Simulation summary

zinc-blende SiGe (F-43m) was studied in DFT (PBE), where its calculated E_gap equals 0.61 eV. In experiments on Si0.5Ge0.5 (alloy, amorphous), the optical gap is 1.45 eV (film, hydrogenated a-Si,Ge:H, about 50 at.% Ge, glow discharge, Tauc plot). Si7C (P-43m, No. 215) was studied in PET-MAD-S 1.6 (machine-learned potential), where its average volume per atom equals 17.2 Å^3/atom. CuSn (P6/mmm, No. 191) (-1.2% equibiaxial strain in (0001)) was studied in r²SCAN+rVV10, where its average volume per atom equals 18.8 Å^3/atom. In experiments on unstrained CuSn (P63/mmc), the volume is 19.33 Å³/atom (diffraction). Within DFT (PBE), Ga2AlPAs2 (P3m1, No. 156) is found to have an average volume per atom of 22.7 Å^3/atom.